The (100) surface of YCuAsP (P4/nmm, #129) (5.7 Å film) was studied in DFT-PBEsol, where its density of states within about 0.2 eV of the Fermi level equals 0.586 states/eV per atom.
Substitutional As on the S site in CaS (R-3m, #166) (under +1.2% of biaxial strain in the (111) plane, 1 in 16) was studied in HSE06@PBE, where its calculated widest gap near the Fermi level equals 1.922 eV, its calculated gap between filled and empty levels equals 0.906 eV, its net spin moment of the cell equals 1 μB and its largest spin moment on one atom equals 0.247 μB. Experimentally, undoped CaS (Fm-3m) has a band gap of 4.43 eV.
HfSi2N4 (Pm) was studied in PW91 (remark: doubtful: it includes the strain energy of another functional's geometry), where its formation energy equals -1.04 eV per atom.
Within DFT (LDA), SnPtS₄ (P2/m, #10) (remark: doubtful: it includes the strain energy of another functional's geometry) is found to have a formation energy of -0.54 eV per atom.
Substitutional C on the N site (next to 3 Mo and 3 Nb) in Nb₂MoN₃ (P-6m2, #187) (1 in 12) was studied in DFT-PBEsol, where its lattice constant a equals 2.915 Å, its lattice constant c equals 8.498 Å, its mean distance from the doped site to its 6 nearest neighbours equals 2.194 Å and its change in volume per atom equals 0.238 %.
Within PW91, ordered Mg₁.₅Cd₀.₅Sn₀.₅Si₀.₅O₄ (R3m, #160) (remark: doubtful: it includes the strain energy of another functional's geometry) is found to have an energy of mixing from Mg4SnSiO8 and Cd4SnSiO8 in the F-43m structure of 28.80 meV/atom.
Within DFT-PBEsol, the (11-20) surface of Co₂NiSi₆ (P-3m1, #164) (7.5 Å film) is found to have a surface energy of 1.88 J/m².
A two-dimensional structure of ordered Ta₀.₇₅Nb₀.₂₅S₂ (P-3m1, #164) (1 layer) was studied in optB88-vdW (remark: doubtful), where its density of states within about 0.2 eV of the Fermi level equals 0.491 states/eV per atom.
Within PBE0@PBE, the (11-20) surface of MgZnTe2 (R3m) (8.8 Å film) is found to have an ionization potential of 6.40 eV.
The (0001) surface of Ag (R-3m, #166) (4.9 Å film) was studied in DFT-PBE (remark: doubtful: the k-mesh, or the interpolation on it, may be too coarse), where its work function equals 4.44 eV. Measurements on Ag (Fm-3m) find a work function of 4.3 eV (approximate).
Within BLYP, CaAgPO₄ (Cmcm, #63) is found to have a calculated widest gap near the Fermi level of 2.216 eV and a calculated gap between filled and empty levels of 2.216 eV.
Within DFT-PBEsol, Na2VBiO6 (R3) is found to have a mean electron effective mass of 0.55 electron masses.